A (0001) film of Ge₃N₄ (around 8 angstroms thick, outermost nitrogen swapped out for antimony) was studied in HSE06@PBE, where its theoretical direct gap E_g,dir equals 1.363 eV.
A sheet of GaInSe₂ (P3m1) (2L) was studied in r2SCAN+D3(BJ), where its theoretical direct gap E_g,dir equals 1.464 eV.
The (111) face of antifluorite K₂Te (19.0 Å thin film) was studied in HSE06@PBE, where its theoretical direct gap E_g,dir equals 2.814 eV.
Within PBEsol+D3, the (0001) surface of beta-Sn3N4 (P63/m) (6.9 Å film) is found to have a theoretical direct gap E_g,dir of 0.190 eV. In experiments on bulk Sn3N4 (γ, spinel, Fd-3m), the band gap is 1.6 eV (direct, approximate).
Within HSE06@PBE, BiI₆Y (R3) is found to have a theoretical direct gap E_g,dir of 3.714 eV.
The (010) face of sinoite (N₂OSi₂) (8.3 Å thin film) was studied in PBE0@PBE, where its theoretical direct gap E_g,dir equals 5.192 eV.
Within HSE06@PBE, a sheet of MoS₄W (Pm) (2L) is found to have a theoretical direct gap E_g,dir of 2.193 eV. Experimentally, bulk MoS4W (alloy, P63/mmc) has a smallest direct gap of 1.85 eV (photoluminescence).
A (11-20) film of CCaFKO₃ (around 8 angstroms thick, outermost oxygen swapped out for selenium) was studied in DFT (PBE), where its theoretical direct gap E_g,dir equals 2.670 eV.
Within DFT (PBEsol), a (110) film of AsIn (approximately 9 Å thick) is found to have a theoretical direct gap E_g,dir of 0.828 eV.
Within DFT (PBE), the (110) face of GeO₄Si (C222₁) (15.2 Å thin film) is found to have a theoretical direct gap E_g,dir of 3.985 eV.
The (101̄1) face of hexagonal Na₃Sb (8.3 Å thin film) was studied in hybrid DFT (HSE06), where its theoretical direct gap E_g,dir equals 0.822 eV. Experimentally, bulk Na3Sb (α, P63/mmc) has a band gap of 1.1 eV.
A sheet of GeSb₂Te₄ (R3m) (2L) was studied in hybrid DFT (HSE06) (remark: doubtful: the gap is so narrow that the bands may be crossed or inverted), where its theoretical direct gap E_g,dir equals 0.144 eV.
A sheet of OTl₂ (R3̄m) (4L) was studied in r2SCAN+rVV10, where its theoretical direct gap E_g,dir equals 1.077 eV.
STeW (R3m) was studied in DFT (LDA), where its theoretical direct gap E_g,dir equals 1.385 eV.
Within DFT (PBEsol), the (111) surface of diamond cubic Si (Fd-3m) (9.4 Å film, hydrogen-capped) is found to have a theoretical direct gap E_g,dir of 1.748 eV. Experimentally, bulk Si (Fd-3m) has a smallest direct gap of 3.4 eV (300 K).
Within r2SCAN+rVV10, a sheet of MoS₃Se₃W₂ (Cm) (1-layer) is found to have a theoretical direct gap E_g,dir of 1.843 eV.